First-principles data

monoclinic Ga6 Mo2 Nb1 Pt2 (Cm) | HSE06 | mean atomic volume: 15 Å³/atom
Ag7Ge (Fm-3m) | GFN1-xTB (tight binding) | mean atomic volume: 19 Å³/atom
orthorhombic Al2 Ga1 Lu1 N4 (Cmmm) | HSE06 | mean atomic volume: 10 Å³/atom
Sr2Zn3Al (P-6m2), -1% biaxial strain in the (11-20) plane | PBEsol | mean atomic volume: 24 Å³/atom
NaCl-type NpN | r2SCAN (remark: doubtful) | mean atomic volume: 15 Å³/atom
CoAuAl (F-43m) | r2SCAN (remark: not the ground state) | mean atomic volume: 17 Å³/atom
monoclinic Br (C2/m) | rVV10 | mean atomic volume: 32 Å³/atom; vs experimental value: Br (Cmce): volume 32.57 Å³/atom (123 K, diffraction)
tetragonal Mn1 Ni1 Zn6 (I4/mmm), at p = 6 GPa | PET-OMat-S (machine-learned potential) (remark: doubtful) | mean atomic volume: 13 Å³/atom